First-principles data

| compound | symmetry | system | method | remark | result | observed |
|---|---|---|---|---|---|---|
| LaCuGe | P-6m2 | -0.75% biaxial strain in the (0001) plane | vdW-DF3-opt1 | - | frequency of the lowest Γ-point optical mode (negative values denote imaginary frequencies) 94.97 cm^-1 | - |
| Cd5Pd4 | C2/m, No. 12 | - | PET-MAD-S 1.6 (machine-learned potential) | without LO-TO splitting | highest phonon wavenumber at q = 0 (without LO–TO splitting) 175 cm^-1 | - |
| Bi2Ag2CsRb3 | Pm, No. 6 | - | DFT-LDA | - | volume 36.7 Å^3/atom | - |
| CoCuNdP2 | I-4m2, No. 119 | - | GGA-PBEsol | - | DOS within ~0.2 eV of E_F 1.516 states/eV per atom; spin polarization P close to the Fermi level 72.71 %; max. atomic spin moment m_s 2.943 μ_B | - |
| Ag2SiS3 | Cc, No. 9 | - | mBJ | - | calculated bandgap energy 2.38 eV | - |
| GeHfO3 | R3m | - | r²SCAN | - | E_f -2.74 eV per atom | - |
| SnMn2MgO6 | R3, No. 146 | - | r²SCAN | doubtful: the gap is so narrow that the bands may be inverted | electron effective mass 0.82 mₑ | - |
| HgCd3Te4 | Fmm2, No. 42 | -0.75% uniaxial strain parallel to [110] | GW (G0W0 from r2SCAN) | - | calculated E_g (direct) 1.117 eV | Cd0.75Hg0.25Te (alloy, F-43m): optical gap = 1.03 eV (film, electrodeposited, annealed at 300 C, optical absorption) |
| Ag7Ga2 | P-3m1 | +2% uniaxial strain along [0001] | r²SCAN | doubtful | strain energy 1.917 meV per atom | - |
| Ru2GdGeSi | I4mm, No. 107 | - | MVS | - | DOS within ~0.2 eV of E_F 0.493 states/eV per atom; spin polarization P close to the Fermi level -6.35 %; max. atomic spin moment m_s 6.820 μ_B | - |
| SnMo2ZrSe8 | P2/m, No. 10 | at p = 4 GPa | HSE | - | DOS within ~0.4 eV of E_F 0.201 states/eV per atom | - |
| Li2Gd2Fe5Cu3 | Pmmm | - | PBE+U | - | volume 15.1 Å^3/atom | - |
| AgAuS | Ima2 | P1 order with 50% unlike pairs | PET-OMat-S+D3(BJ) (machine-learned potential) | - | θ_D from the mean sound velocity 139.7 K | - |
| PbMnWO6 | P312 | on the lattice of BaMnWO6 | r²SCAN | - | net magnetic moment μ 0.33 Bohr magnetons per atom | - |
| GeSi7 | Cm, No. 8 | - | r²SCAN | - | unit-cell parameter a 12.81 Å; cell parameter along the b axis 3.866 Å; lattice constant c 6.691 Å; density 2.739 g/cm^3; average distance from each atom to its closest neighbor 2.357 Å; angle β between the conventional lattice vectors a and c 100.0 ° | - |
| NaCl-type LaN | - | at p = 9 GPa | MACE-MPA-0 (machine-learned potential) | - | volume 17.5 Å^3/atom | LaN (Fm-3m) at ambient pressure: volume = 18.50 Å³/atom (diffraction) |